{"formula": "BiNaO₃", "sg": "R3c", "case": "starting from the monoclinic Cc structure", "xc": "DFT (PBEsol)", "energy relative to the R3̄c phase [meV atom⁻¹]": -7.22}
{"formula": "CoTiSi", "sg": "Pnma", "case": "uniaxially strained by -1.5% along [010]", "experimental value": "CoTiSi (Pnma): a = 6.1 Å (powder, Guinier X-ray diffraction, on the paper's own axes)", "xc": "DFT (PBE)", "cell parameter a [Å]": 6.145, "length of lattice vector b [Å]": 3.657, "c lattice constant [Å]": 6.943, "mass per unit volume [g/cc]": 5.742, "average nearest-neighbor distance [Å]": 2.387, "shortest Si–X distance (X in the first shell) [Å]": 2.278}